{"compound": "Sc2Pt3Si5", "space_group": "Ibam", "system": "(101) surface", "method": "DFT (r2SCAN)", "r2SCAN-calculated energy of nondissociative adsorption of H2S [eV]": -0.66}
{"compound": "tetragonal cesium gallium fluoride Cs2GaF5", "space_group": "No. 123", "method": "r2SCAN+rVV10", "magnetic moment per atom [μB per atom]": 0.00}
{"compound": "MgSnO3", "space_group": "R3c", "method": "r2SCAN+rVV10", "D_calc [g/cm³]": 5.75, "E_hull (compound itself excluded from the hull) [meV per atom]": 0, "crystal binding energy relative to isolated atoms [eV/atom]": 5.15}
{"compound": "TiTaN", "space_group": "P4/nmm", "system": "(001) surface", "method": "BEEF-vdW, on RPBE's structures", "adsorption energy ΔE_O calculated with the BEEF-vdW functional [eV]": -0.37, "BEEF-vdW adsorption energy of OH [eV]": -0.82, "ΔE_O* − ΔE_OH* (BEEF-vdW) [eV]": 0.45}
{"compound": "orthorhombic intermetallic DyCoSn", "space_group": "No. 62", "method": "DFT (PBEsol)", "bulk modulus K [GPa]": 101}
{"compound": "monoclinic yttrium nickel sulfide Y5NiS4", "space_group": "No. 12", "method": "DFT (r2SCAN)", "cell volume per atom [Å^3/atom]": 21.5}
{"compound": "tetragonal intermetallic Gd2ZnBi4", "space_group": "No. 115", "method": "r2SCAN+rVV10", "G [GPa]": 31, "Young's modulus of elasticity [GPa]": 80}
{"compound": "monoclinic cesium thorium telluride Cs2ThTe3", "space_group": "No. 12", "method": "r2SCAN+rVV10", "magnetic moment per atom [μB per atom]": 0.00}
{"compound": "tetragonal barium gallium nitride BaGaN", "space_group": "No. 129", "method": "DFT (r2SCAN)", "magnetic moment per atom [μB per atom]": 0.00}
{"compound": "rhombohedral barium hafnium oxide Ba2Hf7O16", "space_group": "No. 148", "method": "DFT (r2SCAN)", "bulk modulus K [GPa]": 197}
{"compound": "(0001) rhombohedral titanium iron cobalt antimonide Ti2FeCoSb2 surface", "space_group": "No. 160", "method": "DFT (r2SCAN)", "adsorption energy E_ads of H at the r2SCAN level [eV]": -1.21, "adsorption energy E_ads of O at the r2SCAN level [eV]": -2.08, "E_ads(H) − E_ads(O) (r2SCAN) [eV]": 0.87}
{"compound": "tetragonal CuInTe2 (copper indium ditelluride)", "space_group": "No. 122", "method": "HSE06+D3", "calculated smallest direct gap [eV]": 1.21, "calculated E_gap with SO coupling [eV]": 0.96, "D_calc [g/cm³]": 6.21, "E_hull (compound itself excluded from the hull) [meV per atom]": -36, "expt.": "band gap = 0.95 eV, density = 6.1 g/cm³ (chalcopyrite)"}
{"compound": "O3-sodium ferrite", "method": "r2SCAN+U", "D_calc [g/cm³]": 4.33, "E_hull (compound itself excluded from the hull) [meV per atom]": -52, "expt.": "NaFeO2 (phase not stated): density = 4.05 g/cm³"}
{"compound": "orthorhombic Br3FSi", "space_group": "No. 62", "method": "DFT (r2SCAN)", "bulk modulus K [GPa]": 4}
{"compound": "RbYTe2", "space_group": "R-3m", "method": "r2SCAN+rVV10", "magnetic moment per atom [μB per atom]": 0.00}
{"compound": "hexagonal titanium gallium phosphide Ti6Ga2P", "space_group": "No. 189", "method": "r2SCAN, for its lowest face", "surface energy [J/m^2]": 2.09, "work function Φ [eV]": 4.06}
{"compound": "HfTi3N2", "space_group": "Amm2", "method": "DFT (r2SCAN)", "D_calc [g/cm³]": 7.39, "E_hull (compound itself excluded from the hull) [meV per atom]": 27, "DOS at EF [per eV per atom]": 0.46}
{"compound": "VO", "space_group": "Pmmn", "method": "r2SCAN+U+rVV10", "bulk modulus K [GPa]": 185}
{"compound": "trigonal Ba3ZnNb2O9 (barium zinc niobium oxide)", "space_group": "No. 164", "method": "DD-RSH-CAM with spin-orbit coupling", "calculated band-gap energy [eV]": 5.35}
{"compound": "CsCuS4", "space_group": "P212121", "method": "DFT (r2SCAN)", "electronic part of the relative permittivity at the r²SCAN level": 4.76}
{"compound": "(221) tetragonal intermetallic SrMg4Sn2 surface", "space_group": "No. 136", "method": "DFT (r2SCAN)", "surface energy per unit area [J/m^2]": 0.66}
{"compound": "orthorhombic lead terbium copper selenide PbTbCuSe3", "space_group": "No. 62", "method": "r2SCAN+rVV10", "cell volume per atom [Å^3/atom]": 23.9}
{"compound": "(100) monoclinic intermetallic Sr2Zn2In surface", "space_group": "No. 15", "method": "DFT (r2SCAN)", "electron work function [eV]": 2.30}
{"compound": "orthorhombic lanthanum nickel phosphide La2NiP", "space_group": "No. 63", "method": "r2SCAN+rVV10", "formation energy per atom [eV/atom]": -0.99}
{"compound": "tetragonal strontium titanium oxide Sr5Ti5O13", "space_group": "No. 83", "method": "DFT (r2SCAN)", "calculated band-gap energy [eV]": 0.00}
{"compound": "(110) cubic intermetallic TiRh2Be surface", "space_group": "No. 225", "method": "DFT (r2SCAN)", "electron work function [eV]": 4.51}
{"compound": "cubic niobium silicide NbSi", "space_group": "No. 225", "system": "no spin", "method": "DFT (r2SCAN)", "cell volume per atom [Å^3/atom]": 17.0}
{"compound": "cubic intermetallic La3Pd6Ga2", "space_group": "No. 229", "method": "DFT (r2SCAN)", "G [GPa]": 38, "Young's modulus of elasticity [GPa]": 98}
{"compound": "triclinic Au3GaN20O56", "space_group": "No. 2", "method": "HSE06+D3", "magnetic moment per atom [μB per atom]": 0.00}
{"compound": "monoclinic As2MoO7", "space_group": "No. 14", "method": "r2SCAN+D4", "frequency of the lowest Γ-point optical mode [cm^-1]": 37, "frequency of the highest optical mode at the Γ point (LO–TO splitting included) [cm^-1]": 1027, "static dielectric constant perpendicular to the layers": 4.93}
{"compound": "(0001) hexagonal intermetallic SmRh3 surface", "space_group": "No. 194", "method": "DFT (r2SCAN)", "DFT-r2SCAN H2O adsorption energy [eV]": -0.92, "DFT-r2SCAN NH3 adsorption energy [eV]": -0.92, "adsorption energy of H2O relative to that of NH3 at the r²SCAN level [eV]": 0.00}
{"compound": "Y4AlN3", "space_group": "P63/mmc", "method": "DFT (r2SCAN)", "G [GPa]": 83, "Young's modulus of elasticity [GPa]": 202}